First-principles data

monoclinic tantalum(V) oxide (C2/m), -1% equibiaxial strain in (100) by AM05 => cell volume per atom 17.8 Å³/atom; vs measured: unstrained Ta2O5 (Pmmm): volume = 12.73 Å³/atom (diffraction)